C3H3IO2 (Cmce): calculated and measured properties

Volume: calculated: rVV10 13.2 Å³/atom; HSE06+D3(BJ) 13.4 Å³/atom; SevenNet-0+D3(BJ) (machine-learned potential) 13.11 Å³/atom; r²SCAN+D3(BJ) 13.34 Å³/atom; r²SCAN+rVV10 13.05 Å³/atom | expt.: 13.97 Å³/atom (213 K, diffraction)